With CHGNet 0.3.0 (machine-learned potential), we obtain for hexagonal Ta₄SnC₂As (P6̄m2) (ε_biax = +0.8% in the (0001) plane) a volume of 15.2 Å³/atom.
Calculations on monoclinic Nb-Co-Rh compound Nb₃Co₂Rh (Cm) (at 3 GPa) with optPBE-vdW yield a volume of 14.6 Å³/atom.
Calculations on trigonal SnPtS₃Te (P3m1) (uniaxial strain ε = +1.6% along [112̄0]) with r²SCAN+rVV10 yield a volume of 23.1 Å³/atom.
With DFT-PBEsol, we obtain for orthorhombic V-Mo-Ni compound VMoNi₁₄ (Imm2) a volume of 10.7 Å³/atom.
Calculations on Ca4Sn3O10 (I4/mmm) with DFT-r2SCAN yield a volume of 13.3 Å³/atom.
With r²SCAN+rVV10, we obtain for rhombohedral Y-Ni-Al-Ga compound YNiAl₄Ga₂ (R3̄m) a volume of 18.4 Å³/atom.
Calculations on Nb4Zn3 (P6/mmm) with DFT-PBEsol yield a volume of 15.7 Å³/atom.
Calculations on cubic Fe (Fm3̄m) with DFT-r2SCAN (remark: doubtful) yield a volume of 12.1 Å³/atom. As measured, it has a volume of 11.58 Å³/atom (diffraction).
Calculations on tetragonal Sr-Au-Bi compound Sr₂Au₂Bi (P4/mbm) with DFT-r2SCAN yield a volume of 28.7 Å³/atom.
Calculations on rhombohedral Ta₂Si₅C₄Ge₃ (R3m) (at 1 GPa) with DFT-r2SCAN yield a volume of 14.5 Å³/atom.
Calculations on tetragonal Lu-Nb-Al compound LuNb₂Al₄ (I4/mmm) (ε_biax = +1% in the (001) plane) with DFT-PBEsol yield a volume of 18.1 Å³/atom.
Calculations on C12H8N4O2 (C2/m) with rVV10 yield a volume of 9.4 Å³/atom. When C12H8N4O2 (C2/m) is measured, the volume is 9.90 Å³/atom (173 K, diffraction).
Calculations on C5H5BrIN (P21/m) with HSE06+D3 yield a volume of 14.9 Å³/atom.
With rVV10, we obtain for triclinic C₁₂H₁₆Cl₄N₂O₆Pt (P1̄) a volume of 11.1 Å³/atom. When C12H16Cl4N2O6Pt (P-1) is measured, the volume is 11.36 Å³/atom (173 K, diffraction).
With DFT-r2SCAN, we obtain for hexagonal HfNi₆Ge₆ (hafnium nickel germanide) (P6/mmm) (ε_biax = -0.75% in the (0001) plane) a volume of 13.1 Å³/atom.
With DFT-PBEsol, we obtain for Ba2Nb3O8 (C2/m) a volume of 15.2 Å³/atom.
Calculations on orthorhombic GaTaO₄ (gallium tantalum oxide) (Immm) with DFT-HSE06 yield a volume of 10.9 Å³/atom.
With rVV10, we obtain for C14H6Mn2O6 (P-1) (at 1.5 GPa) a volume of 10.7 Å³/atom. As measured, C14H6Mn2O6 (P-1) at ambient pressure has a volume of 12.14 Å³/atom (150 K, diffraction).
With DFT-PBEsol, we obtain for CuInSn (P4mm) (at 2 GPa) a volume of 19.7 Å³/atom.
With DFT-PBEsol, we obtain for cubic Sc-Ta-Mo-Ir compound ScTaMoIr (F4̄3m) a volume of 16.1 Å³/atom.
Calculations on orthorhombic W-Mo-Ir-Cu compound WMoIrCu (Pmm2) (uniaxial strain ε = -1% along [010]) with DFT-PBEsol yield a volume of 14.1 Å³/atom.
Calculations on rhombohedral TiRuO₃ (titanium ruthenium oxide) (R3c) with DFT-PBEsol yield a volume of 10.0 Å³/atom.
Calculations on tetragonal SrAg₂S₂ (strontium silver sulfide) (I4₁/amd) with DFT-HSE06 yield a volume of 24.3 Å³/atom.
With DFT-r2SCAN, we obtain for monoclinic Pd₈Ge₂Bi (C2/m) a volume of 16.1 Å³/atom.
With HISS, we obtain for monoclinic Cu₄AlInS₆ (copper aluminum indium sulfide) (Cm) (uniaxial strain ε = -1% along [001]) a volume of 19.0 Å³/atom.
With DFT-r2SCAN, we obtain for Sc3As2Se (P63/mmc) (-1.5% uniaxial strain along [0001]) a volume of 20.5 Å³/atom.
Calculations on cubic Ca-Zn compound CaZn (Pm3̄m) with DFT (LDA) yield a volume of 22.1 Å³/atom.
With MACE-MPA-0 (machine-learned potential), we obtain for Ta5Mn3 (P4/mmm) a volume of 15.3 Å³/atom.
Calculations on monoclinic Ge₁₀SiC (Cm) (at 1 GPa) with DFT-PBEsol yield a volume of 20.2 Å³/atom.
With CHGNet 0.3.0 (machine-learned potential), we obtain for hexagonal TiGe₂ (titanium germanide) (P6₂22) a volume of 16.2 Å³/atom. In the lab, TiGe2 (Fddd) shows a volume of 15.97 Å³/atom (diffraction).
Calculations on tetragonal ZrTiO₄ (zirconium titanium oxide) (I4₁md) (at 12 GPa) with rigid-ion Morse (force field) yield a volume of 11.2 Å³/atom.
With r²SCAN+rVV10, we obtain for monoclinic C₁₄H₂₄Si₂ (C2/m) (at 1 GPa) a volume of 8.8 Å³/atom. Experiment gives C14H24Si2 (C2/m) at ambient pressure a volume of 10.27 Å³/atom (173 K, diffraction).